DFT results

Within LDA, Cr1 O4 Pb1 (Cmmm, No. 65) (biaxially strained by +1% in the (001) plane) is found to have a total magnetic moment per atom of 0.32 μB per atom. Within PBE+U, Li2Ni3NbO8 (P63mc) is found to have a total magnetic moment per atom of 0.21 μB per atom. Zr3CrN4 (Pm-3m) (on the lattice of HfZr3N4) was studied in PBEsol, where its total magnetic moment per atom equals 0.40 μB per atom. Within PBE, Ag1 Fe1 (R-3m, No. 166) (biaxially strained by -0.8% in the (10-10) plane) is found to have a total magnetic moment per atom of 1.42 μB per atom. S4 V1 W1 (P-6m2, No. 187) was studied in SCAN, where its total magnetic moment per atom equals 0.16 μB per atom. Cr1 Ga2 O5 (Cmcm, No. 63) was studied in PBE+U, where its total magnetic moment per atom equals 0.25 μB per atom. Within r²SCAN, Ag1 Cu1 Ni1 (P3m1, No. 156) is found to have a total magnetic moment per atom of 0.15 μB per atom. Within HSE06, Cu1 Fe1 O6 Sn2 (R3, No. 146) is found to have a total magnetic moment per atom of 0.50 μB per atom. O6 Pb2 Ru1 Sn1 (P4/mmm, No. 123) (at a pressure of 15 GPa) was studied in PBEsol, where its total magnetic moment per atom equals 0.03 μB per atom. Within HSE06, Al1 As2 Fe1 Se6 (R3m, No. 160) is found to have a total magnetic moment per atom of 0.32 μB per atom. titanium monophosphide (TiP) (P6_3/mmc, No. 194) was studied in LDA, where its total magnetic moment per atom equals 0.00 μB per atom. Cr3 N7 Zr4 (C2/m, No. 12) (-3% uniaxial strain parallel to [100]) was studied in HSE06, where its total magnetic moment per atom equals 0.57 μB per atom. CrFeCo4Ge2 (R-3m) (-1% biaxial strain in the (0001) plane) was studied in PBEsol, where its total magnetic moment per atom equals 1.24 μB per atom. Within RPBE, Al2 Co1 Pt1 (P4/mmm, No. 123) (biaxially strained by +1% in the (001) plane) is found to have a total magnetic moment per atom of 0.19 μB per atom. Within PBE, Hf1 Ni3 Pt3 Zr1 (P6_3/mmc, No. 194) is found to have a total magnetic moment per atom of 0.00 μB per atom. Within LDA, MnGaGe (P4/nmm) (-1% biaxial strain in the (100) plane) is found to have a total magnetic moment per atom of 0.74 μB per atom. When unstrained MnGaGe (P4/nmm) is measured, the saturation moment per atom is 0.5533 μB (4.2 K, saturation magnetization). Within PBE, Fe2 Pt3 Rh2 Ti1 (Ibam, No. 72) is found to have a total magnetic moment per atom of 0.85 μB per atom. Within r²SCAN, Bi1 Co7 O12 (Im-3, No. 204) is found to have a total magnetic moment per atom of 0.10 μB per atom. gamma-HMnO2 (P2_1/c, No. 14) (under +0.75% shear between [100] and [010]) was studied in PBEsol, where its total magnetic moment per atom equals 0.00 μB per atom. Co1 Li6 Mn2 O6 (C2/c, No. 15) was studied in r²SCAN, where its total magnetic moment per atom equals 0.00 μB per atom. Ag2 Co1 (P-3m1, No. 164) was studied in revPBE (remark: not the ground state), where its total magnetic moment per atom equals 0.57 μB per atom. Within r²SCAN, Ce1 F6 Tl3 (Fm-3m, No. 225) (at a pressure of 2 GPa) is found to have a total magnetic moment per atom of 0.09 μB per atom. Hg1 Mn3 S2 Te2 (P3m1, No. 156) was studied in PBEsol, where its total magnetic moment per atom equals 1.83 μB per atom. Within r²SCAN, LaMnF7 (P21) is found to have a total magnetic moment per atom of 0.33 μB per atom. As1 Cr1 Pt1 (P-62m, No. 189) (lattice parameters set to CrNiAs values) was studied in AM05, where its total magnetic moment per atom equals 0.95 μB per atom. Within LDA (VWN), Fe1 Pt3 (P4/mmm, No. 123) (biaxially strained by +2.4% in the (001) plane) is found to have a total magnetic moment per atom of 0.00 μB per atom. Experimentally, unstrained Fe0.25Pt0.75 (alloy, Fm-3m) has a saturation moment per atom of 0.94 μB (4.2 K, magnetization). Within LAK, C5 Cr1 Ti4 (R-3m, No. 166) (biaxially strained by -0.5% in the (0001) plane) is found to have a total magnetic moment per atom of 0.16 μB per atom. iron (Fe) (I4/mmm, No. 139) was studied in rSCAN, where its total magnetic moment per atom equals 0.00 μB per atom. In experiments on Fe (bct, I4/mmm), the saturation moment per atom is 2.2 μB (40 K, 0.8 nm film on MgO(001), Au capped, polarised neutron reflection). Cu2 O4 Sn1 Zn1 (P-3m1, No. 164) (biaxially strained by -1.6% in the (0001) plane) was studied in PBE (remark: doubtful: the smearing may have much effect on the result), where its total magnetic moment per atom equals 0.00 μB per atom. Ag1 Co1 Cu2 (C2/m, No. 12) (biaxially strained by +2% in the (001) plane) was studied in LDA, where its total magnetic moment per atom equals 0.38 μB per atom. Fe5 Mn3 Sc4 (P6_3/mmc, No. 194) was studied in PBE, where its total magnetic moment per atom equals 0.63 μB per atom. antiperovskite Mn3PdN was studied in PBEsol (remark: not the ground state), where its total magnetic moment per atom equals 1.74 μB per atom.